Mn2CoGa (space group P4/mmm) by r²SCAN => net spin moment 2.08 μB/atom; vs experiment: Mn2CoGa (F-43m): saturation moment per atom 0.525 μB (5 K, magnetometry)
KBa₅Ni₆O₁₈ (space group P6̄2m) by r²SCAN (remark: the magnetic order is undecided) => net spin moment 0.03 μB/atom
Ho₄Ga₂AlSi₂ (space group Cmcm) by r²SCAN (remark: 4f moments left out; the magnetic order is undecided) => net spin moment 0.03 μB/atom
SiTe₃ (space group P2₁/c) by r2SCAN+rVV10 => net spin moment 0.00 μB/atom